Simulation summary

| crystal | space group | system | method | remark | result | experiment |
|---|---|---|---|---|---|---|
| Se2Ta | R-3m, #166 | - | rVV10+SOC | - | N(E) within ~0.2 eV of E_F 0.608 states/eV per atom | - |
| Mg6STe5 | Pm, #6 | - | GGA-PBEsol | - | longitudinal sound velocity v_l (polycrystalline) 3.873 km s⁻¹; transverse wave speed c_T in a polycrystalline solid 1.821 km s⁻¹; θ_D from elastic constants 193.7 K | - |
| Ca2MgTe3 | Immm, #71 | - | r²SCAN | - | mean high-frequency relative permittivity 6.385; long-wavelength index of refraction (isotropic average) 2.527 | - |
| In3AlAs3P | Pmm2 | - | GGA-PBEsol | - | mean atomic volume 26.0 Å³ per atom | - |
| GeN4Y2Zn | I-4, #82 | in the Sc2ZnGeN4 lattice | PET-OMAD-S (machine-learned potential) | without LO-TO splitting | maximum zone-center phonon frequency (no LO-TO splitting) 771 cm⁻¹ | - |
| Cu5Y | F-43m, #216 | - | SOGGA | - | formation energy per atom -0.16 eV/atom | - |
| AlCsH6NaRb | F-43m, #216 | biaxial ε_∥ = -0.5%, (001) plane | HSE | - | computed band gap 3.22 eV | - |
| AuCa2In4Ni | Amm2, #38 | - | optB88-vdW | doubtful: it includes the strain energy of another functional's geometry | formation energy per atom -0.48 eV/atom | - |
| AlH2K | Cmcm, #63 | - | r²SCAN | doubtful | reciprocal of the direction-averaged inverse hole effective mass 0.339 m_0 | - |
| BaFNSr | R3m, #160 | - | DD-r2SCANH | - | computed direct band gap 3.585 eV | - |
| YZrBi | I4/mmm | on the lattice of ScZrBi | HSE | - | lowest q = 0 optical phonon frequency ν_opt (minus sign if imaginary) 68.33 cm⁻¹ | - |
| B2CuLaRu | I-4m2, #119 | - | DFT-LDA | - | N(E) within ~0.2 eV of E_F 0.467 states/eV per atom | - |
| Na2TeO4 | I4/mmm | - | GGA-PBEsol | - | mean atomic volume 13.1 Å³ per atom | Na2TeO4 (Pbcn): volume 13.22 Å³/atom (diffraction) |
| AlNaSe2 | C2/c, #15 | biaxially strained by +1.6% in the (001) plane, cell otherwise fixed | r2SCAN-L | - | mean in-plane normal stress in the tension-positive convention 0.595 GPa | - |
| Y3O4Br | P4/mmm | - | rMS-RPBEl | - | formation energy per atom -3.13 eV/atom | - |
| CGe5Sn2 | Cmm2, #35 | biaxial ε_∥ = +0.8%, (100) plane | GFN1-xTB (tight binding) | - | mean atomic volume 22.3 Å³ per atom | - |
| AlCuIr2 | P4/mmm, #123 | - | PET-OMAD-S (machine-learned potential) | - | C44 141.1 GPa; Voigt-Reuss-Hill Poisson ratio ν_VRH 0.311; longitudinal sound velocity v_l (polycrystalline) 4.901 km s⁻¹; transverse wave speed c_T in a polycrystalline solid 2.566 km s⁻¹; θ_D from elastic constants 363.6 K | - |
| h-BN | P63/mmc | - | DFT-LDA | - | mean atomic volume 8.7 Å³ per atom | volume 9.04 Å³/atom (diffraction) |
| AlB2-type ScB2 | P6/mmm | - | DFT-LDA | - | mean atomic volume 9.6 Å³ per atom | volume 10.08 Å³/atom (diffraction) |
| ordered YSc0.5In0.5N2 | Pmmm, #47 | - | HSE | - | computed band gap 1.75 eV | - |
| O6RuSrTe | P312, #149 | - | r²SCAN | - | lowest q = 0 optical phonon frequency ν_opt (minus sign if imaginary) 123.2 cm⁻¹ | - |
| AgIn2LaZn | I4mm, #107 | in the MgLaZnIn2 lattice | GGA-PBEsol | - | electron-phonon resistivity at 300 K 25.6 μΩ-cm | - |
| K2Mg2O7Si2 | P-31m, #162 | - | MACE-MPA-0 (machine-learned potential) | - | formation energy per atom -2.71 eV/atom | - |
| WCo5 | P-62m | - | r²SCAN | - | density ρ 11.70 g/cm³; average nearest-neighbor distance 2.486 Å; a-axis lattice constant 4.378 Å; c-axis length 4.092 Å; average W-site bond length (12 nearest neighbors) 2.542 Å | - |
| Ag3Cu3NbTa | P4mm, #99 | - | PET-OMAD-S (machine-learned potential) | - | C44 81.22 GPa; Voigt-Reuss-Hill Poisson ratio ν_VRH 0.372; longitudinal sound velocity v_l (polycrystalline) 4.387 km s⁻¹; transverse wave speed c_T in a polycrystalline solid 1.978 km s⁻¹; θ_D from elastic constants 270.1 K | - |
| C4SiTiV2 | P3m1, #156 | - | BEEF-vdW | - | N(E) within ~0.2 eV of E_F 0.397 states/eV per atom | - |
| alpha-MgO4S | - | - | r²SCAN | - | K_0 80 GPa | bulk modulus 64.11 GPa (neutron powder diffraction to 6.4 GPa at room temperature) |
| ordered RbHg0.5Zn0.5F3 | Fm-3m, #225 | - | r²SCAN | - | density ρ 5.671 g/cm³; average nearest-neighbor distance 2.258 Å; a-axis lattice constant 8.641 Å; average Hg-site bond length (6 nearest neighbors) 2.296 Å | - |
| Ti2Cr2C3 | C2/m | - | MACE-MPA-0 (machine-learned potential) | without LO-TO splitting | maximum zone-center phonon frequency (no LO-TO splitting) 685 cm⁻¹ | - |
| AgAlGeS4 | I-4, #82 | - | r²SCAN | without LO-TO splitting | maximum zone-center phonon frequency (no LO-TO splitting) 431 cm⁻¹ | - |
| CuFe2IO6 | R3, #146 | - | HISS | without LO-TO splitting | maximum zone-center phonon frequency (no LO-TO splitting) 755 cm⁻¹ | - |
| F4V | P21/c, #14 | - | r2SCAN+rVV10 | - | computed band gap 1.14 eV | - |